Simulation summary

formula & symmetry & case & experiment & functional & remark & result \\
\hline
SrBi2O6 & P-31m & +1% uniaxial strain along [11-20] & unstrained SrBi2O6 (P-31m): optical gap 2.0 eV (diffuse reflectance) & GW (G₀W₀@r2SCAN) & - & calculated band gap 2.86 eV \\
Pd$_{2}$Cr & P2$_{1}$/m, no. 11 & -2.4% (001) biaxial strain & - & DFT-PBEsol & - & volume 13.8 Å³ per atom \\
SnCoPtMn & F$\bar{4}$3m, no. 216 & - & - & SOGGA11 & - & calculated band gap 0.00 eV \\
Sc2MnCo3 & P-3m1 & on the lattice of Sc2MnRh3 & - & DFT-r2SCAN & - & density of states within about 0.2 eV of the Fermi level 0.992 states/eV per atom; spin polarisation near the Fermi level -54.85 %; largest spin moment on one atom 3.582 μB \\
Sn4Se3Te & - & sheet, +0.75% biaxial strain in its plane & - & DFT (LDA) & - & hole mass (harmonic mean over directions) 0.203 m_e \\
Be$_{2}$Si$_{2}$PAs$_{3}$ & C2, no. 5 & - & - & SevenNet-l3i5 (machine-learned potential) & - & shear modulus (Hill average) 45.18 GPa; Young's modulus (Hill average) 115.9 GPa; Poisson's ratio (Hill average) 0.283; longitudinal speed of sound in a polycrystal 6.388 km/s; transverse speed of sound in a polycrystal 3.515 km/s; elastic Debye temperature 439.2 K \\
Sn$_{4}$RhIr & P4/mmm, no. 123 & - & - & PBEsol+DMFT & - & largest lasting moment of a d shell in the paramagnet 0.030 μB; largest instantaneous moment of a d shell 1.101 μB; mass enhancement of the quasiparticles 1.014 \\
C$_{2}$H$_{8}$N$_{2}$ & P2$_{1}$/c, no. 14 & at 4 GPa & C2H8N2 (P21/c) at ambient pressure: volume 6.74 Å³/atom (296 K, diffraction) & PET-OMAD-S+D3(BJ) (machine-learned potential) & - & volume 5.5 Å³ per atom \\
CoLa$_{2}$O$_{4}$ & Cmce, no. 64 & ferromagnetic configuration & CoLa2O4 (Cmce): ordered moment 2.9 μB (for Co) & DFT-PBEsol & - & density of states within about 0.4 eV of the Fermi level 0.332 states/eV per atom; spin polarisation near the Fermi level -59.75 %; largest spin moment on one atom 1.458 μB \\
Co$_{2}$Ti$_{5}$ & C2/c, no. 15 & uniaxially strained by -2% along [010] & - & DFT-r2SCAN & - & calculated band gap 0.00 eV \\
MnV$_{3}$Zn$_{2}$O$_{8}$ & R$\bar{3}$m, no. 166 & -0.75% (0001) biaxial strain & - & DFT-PBEsol & - & strain normal to the (0001) plane 0.608 % \\
Pt$_{3}$Fe$_{5}$ & C2/m, no. 12 & - & - & PBEsol+DMFT & - & calculated band gap 0.00 eV \\
SiHBr$_{3}$ & P6$_{3}$, no. 173 & at 4 GPa & - & PET-OMAD-S+D3(BJ) (machine-learned potential) & without LO-TO splitting & top optical phonon 2281 cm⁻¹ \\
full-Heusler FeCo$_{2}$Si & - & - & ordered moment 2.6 μB (L2_1 full Heusler, for Fe, 300 K, XMCD at L2) & DFT-PBEsol & - & mean Fermi velocity 2.057 10⁵ m/s; spin polarisation near the Fermi level -70.89 %; largest spin moment on one atom 2.666 μB \\
BiCu$_{2}$BSe$_{4}$ & Ama2, no. 40 & - & - & PET-OMat-S (machine-learned potential) & - & volume 22.6 Å³ per atom \\
C10H14O4Ni & P-1 & - & - & rVV10 & doubtful & hole mass (harmonic mean over directions) 2.754 m_e \\
Pt$_{6}$TiHf$_{3}$ & Amm2, no. 38 & -1% (001) biaxial strain & - & DFT-r2SCAN & - & lattice constant a 4.794 Å; lattice constant b 4.796 Å; lattice constant c 14.71 Å; density 17.22 g/cm³; mean distance to the nearest neighbour 2.711 Å; shortest distance from Ti to its first shell of neighbours 2.653 Å \\
β-gallium(II) sulfide & - & uniaxial [11$\bar{2}$0] strain of +1.5%, laterally clamped & - & r2SCAN+D3(BJ) & - & mean electron mass 0.45 electron masses \\
Bi$_{2}$MgO$_{4}$ & C2/m, no. 12 & - & - & r2SCAN+rVV10 & doubtful & mean electron mass 0.69 electron masses \\
TiAl$_{2}$BaO$_{6}$ & R$\bar{3}$, no. 148 & - & - & SevenNet-l3i5+D3(BJ) (machine-learned potential) & - & energy of formation -3.05 eV per atom \\
V$_{2}$HfC$_{2}$ & R$\bar{3}$m, no. 166 & uniaxially strained by -3% along [11$\bar{2}$0] & - & MVS & - & calculated band gap 0.00 eV \\
Zr4ZnCdC2 & P-6m2 & - & - & r2SCAN-L & - & calculated band gap 0.00 eV \\
YSe & P63mc & - & - & SCAN & - & density of states within about 0.2 eV of the Fermi level 1.727 states/eV per atom; mean Fermi velocity 1.570 10⁵ m/s; energy relative to the rocksalt structure 521.6 meV/atom \\
AlCu$_{2}$Zr$_{5}$ & I4/mmm, no. 139 & - & - & DFT-PBEsol & - & density of states within about 0.2 eV of the Fermi level 0.770 states/eV per atom \\
Ge$_{3}$Sn$_{3}$Si$_{2}$ & Cm, no. 8 & +0.5% (001) biaxial strain & - & DFT-HSE06 & - & volume 26.3 Å³ per atom \\
Hg$_{3}$CdTe$_{4}$ & I$\bar{4}$2m, no. 121 & -2% (100) biaxial strain & - & PET-OMAD-S (machine-learned potential) & - & volume 34.2 Å³ per atom \\
GeBiSbSe4 & - & sheet & - & DFT-HSE06 & doubtful & ionization potential 6.04 eV \\
Al$_{8}$Ru$_{2}$Ni$_{3}$Rh$_{3}$ & P4/mmm, no. 123 & - & - & DFT-PBEsol & - & volume 12.7 Å³ per atom \\
Cu$_{7}$Pt$_{5}$ & Cm, no. 8 & +3% (001) biaxial strain, out-of-plane dimension fixed & - & DFT-r2SCAN & doubtful & energy relative to the unstrained cell 27.95 meV/atom \\
Pb$_{4}$SSe$_{2}$Te & R3m, no. 160 & ordered R3m structure with 20% unlike-atom pairs & - & SevenNet-l3i5 (machine-learned potential) & - & volume 30.6 Å³ per atom \\
Zn$_{5}$Au & Amm2, no. 38 & - & - & DFT-PBEsol & doubtful: two programs disagree under PBEsol & refractive index at 193 nm 0.496 \\
SnBa$_{3}$O$_{5}$ & P$\bar{4}$3m, no. 215 & lattice fixed to that of Ba$_{3}$GeO$_{5}$ & - & DFT-r2SCAN & doubtful & hole mass (harmonic mean over directions) 1.061 m_e \\